First-principles data

crystal  symmetry  system  observed  theory  calculated Eg^dir [eV]
O6Ti2Zr  C2, no. 5  -  -  PW91  3.895
ordered Ge1.5Si1.5N4  C2, no. 5  -  -  mBJ  4.106
ordered W0.75Mo0.25S2  P-6m2, no. 187  -  W0.75Mo0.25S2 (alloy, P63/mmc): band gap 2.27 eV (1 layer, 300 K, scanning tunnelling spectroscopy)  DFT-PBE  1.518
AgAsHgS3  Cc, no. 9  biaxial ε∥ = -1.6%, (010) plane  unstrained AgAsHgS3 (Cc): optical gap 1.9 eV (at an unstated temperature)  HSE06@PBE  2.127
LuGaPAs  Pmm2  +1.6% biaxial strain in the (010) plane  -  DFT-r2SCAN  1.024
ordered W0.5Mo0.5Te2  -  two-dimensional (2D) nanosheet  -  PBE0@PBE  2.335
O3SiZn  C2/m, no. 12  under uniaxial strain of -2.25% in the [010] direction  -  DFT-PBE  2.875
S2SnZn  R3m, no. 160  -  -  HSE06@PBE  1.721
CaO3Zr  P3m1, no. 156  (0001)-plane biaxial strain: +2%, cell clamped out of plane  -  HSE06@PBE  5.567
rock-salt PbSe  Fm-3m  -1% uniaxial strain along [111]  unstrained PbSe (rocksalt, Fm-3m): smallest direct gap 0.29 eV (300 K, direct)  GW (G0W0@PBE)  0.592
BiLi3  P63/mmc, no. 194  under uniaxial strain of +1.6% in the [11-20] direction  -  vdW-DF-C09  0.760
SSeTe2Zn4  Amm2, no. 38  at 6 gigapascals  -  TASK  2.291
tetragonal ClLaO  P4/nmm, no. 129  biaxial ε∥ = +3%, (100) plane  -  DFT-PBE  4.124
rock-salt AgCl  Fm-3m  -  smallest direct gap 5.15 eV  DFT-PBE  3.204
Li2O3Ti  C2/c, no. 15  -  -  DFT-HSE06  4.070
K3NbO8  I-42m, no. 121  biaxial ε∥ = +2.4%, (100) plane  -  PBE0@PBE  6.016
CaO6SrTi2  I-42m, no. 121  biaxial ε∥ = -4.5%, (001) plane  -  rSCAN  2.869
Ga3P2Sb  Imm2  -  Ga3P2Sb (alloy, F-43m): band gap 1.65 eV (film)  PBE+D3(BJ)  0.570
CuAlF2Cl2  P4mm  -  -  DFT-r2SCAN  1.386
AlH4Tl  I4/mcm, no. 140  biaxial ε∥ = +3%, (001) plane  -  PW91  0.166
ordered ZnS0.5Te0.5  R3m, no. 160  +2.25% strain along [0001], no Poisson relaxation  -  DFT-HSE06  1.120
vacancy-ordered double perovskite Cl6Rb2Ti  Fm-3m, no. 225  constrained to the K2TiCl6 lattice  -  DFT-HSE06  3.507
ordered GeS0.125Se0.875  Pm, no. 6  biaxial ε∥ = +3%, (001) plane  -  rev-vdW-DF2  0.946
K5NaSe3  P-62m, no. 189  constrained to the K5AgSe3 lattice  -  DFT-HSE06  2.131